Computed values

Ga₄B₃N₇ (space group No. 160) / DFT-r2SCAN / Debye temperature from elastic wave velocities: 662.6 K
C₂₀H₈S₂ (space group No. 14), at 3 GPa / HSE06+D3(BJ) / cell volume per atom: 9.1 Å^3/atom; vs experiment: C20H8S2 (P21/c) at ambient pressure: volume = 10.75 Å³/atom (173 K, diffraction)